{"compound": "ordered Si0.5Ge0.25Sn0.25", "space_group": "Pmma", "system": "-0.8% uniaxial strain along [100]", "method": "GGA-PBE", "volume [Å³/atom]": 24.7}
{"compound": "Al", "method": "EAM (force field)", "volume [Å³/atom]": 16.6, "experimental value": "volume 16.60 Å³/atom (diffraction)"}
{"compound": "W2SSeTe2", "space_group": "P3m1", "system": "-3% biaxial strain in the (0001) plane", "method": "SevenNet-0+D3(BJ) (machine-learned potential)", "volume [Å³/atom]": 20.7}
{"compound": "AlGa2Sb3", "space_group": "Cm", "system": "Cm order", "method": "PET-MAD-S 1.6+D3(BJ) (machine-learned potential)", "volume [Å³/atom]": 28.6}
{"compound": "WHfSe5", "space_group": "I4mm", "method": "AM05", "volume [Å³/atom]": 39.4}
{"compound": "ordered In0.25Ga0.75Se0.75S0.25", "space_group": "P3m1", "system": "-1.6% biaxial strain in the (0001) plane", "method": "SevenNet-l3i5+D3(BJ) (machine-learned potential)", "volume [Å³/atom]": 24.5}
{"compound": "Ta3V7Ge6", "space_group": "P-62m", "system": "+3% biaxial strain in the (10-10) plane", "method": "GGA-PBE", "volume [Å³/atom]": 15.6}
{"compound": "Ga3P2As", "space_group": "Imm2", "system": "-2.4% uniaxial strain along [001]", "method": "GFN1-xTB (tight binding)", "volume [Å³/atom]": 22.7}
{"compound": "ordered Al0.5Ga0.5Sb", "space_group": "P4/mmm", "method": "r²SCAN", "volume [Å³/atom]": 23.6}
{"compound": "TiLi2O3", "space_group": "C2/c", "system": "-2.4% biaxial strain in the (001) plane", "method": "rigid-ion Morse (force field)", "volume [Å³/atom]": 8.6}
{"compound": "NiPtSi2", "space_group": "Pmc21", "method": "PET-OMat-S (machine-learned potential)", "volume [Å³/atom]": 13.7}
{"compound": "ZnGeN2", "space_group": "P3m1", "method": "SevenNet-l3i5 (machine-learned potential)", "volume [Å³/atom]": 12.0, "experimental value": "ZnGeN2 (Pna21): volume 11.40 Å³/atom (diffraction)"}
{"compound": "GaAuTe2", "space_group": "R-3m", "system": "at 2 GPa", "method": "GGA-PBE", "volume [Å³/atom]": 24.2}
{"compound": "CoIrRuW", "space_group": "Pmmm", "system": "-1.5% uniaxial strain along [100]", "method": "MACE-MPA-0 (machine-learned potential)", "volume [Å³/atom]": 13.6}
{"compound": "ordered W0.5Mo0.5Al5", "space_group": "P312", "method": "GGA-PBE", "volume [Å³/atom]": 15.5}
{"compound": "WTaSSe3", "space_group": "P3m1", "method": "rev-vdW-DF2", "volume [Å³/atom]": 20.6}
{"compound": "NbZr2O6", "space_group": "I4/mmm", "method": "SevenNet-0 (machine-learned potential)", "volume [Å³/atom]": 11.1}
{"compound": "Na2H", "space_group": "P-3m1", "method": "GGA-PBEsol", "volume [Å³/atom]": 21.2}
{"compound": "Co3Fe", "space_group": "Cmmm", "method": "GGA-PBEsol", "volume [Å³/atom]": 10.6}
{"compound": "TiSi3O8", "space_group": "Cmmm", "method": "PET-OMat-S (machine-learned potential)", "volume [Å³/atom]": 8.7}
{"compound": "CrPtO2", "space_group": "C2/m", "method": "GGA-PBE", "volume [Å³/atom]": 11.3}
{"compound": "tetragonal Fe2BaAs2", "method": "MACE-MPA-0 (machine-learned potential)", "volume [Å³/atom]": 19.6, "experimental value": "volume 20.43 Å³/atom (293 K, diffraction)"}
{"compound": "Al2NP", "space_group": "R3m", "method": "MS2", "volume [Å³/atom]": 15.1}
{"compound": "ZrHfCN", "space_group": "P2/m", "system": "-1.5% uniaxial strain along [001]", "method": "optB86b-vdW", "volume [Å³/atom]": 12.1}
{"compound": "ordered MgS0.5Te0.5", "space_group": "P3m1", "system": "-1.2% biaxial strain in the (11-20) plane", "method": "GGA-PBE", "volume [Å³/atom]": 28.0}
{"compound": "SnHfS4", "space_group": "P-3m1", "system": "-0.8% uniaxial strain along [11-20]", "method": "PET-OMAD-S+D3(BJ) (machine-learned potential)", "volume [Å³/atom]": 20.6}
{"compound": "WTiN", "space_group": "Cm", "method": "AM05", "volume [Å³/atom]": 11.9}
{"compound": "Zn3S2Te", "space_group": "I-4m2", "system": "-3% biaxial strain in the (001) plane", "method": "Stillinger-Weber (force field)", "volume [Å³/atom]": 22.4}
{"compound": "BN", "space_group": "F-43m", "method": "GGA-PBE", "volume [Å³/atom]": 6.0, "experimental value": "volume 5.91 Å³/atom (diffraction)"}
{"compound": "rutile TiO2", "space_group": "P42/mnm", "method": "LDA+U", "volume [Å³/atom]": 10.4, "experimental value": "volume 10.41 Å³/atom (diffraction)"}
{"compound": "Co2W", "space_group": "I4/mmm", "method": "GGA-PBEsol", "volume [Å³/atom]": 11.9}
{"compound": "Nb4CN3", "space_group": "P-3m1", "system": "-1.6% biaxial strain in the (11-20) plane", "method": "GGA-PBEsol", "volume [Å³/atom]": 10.3}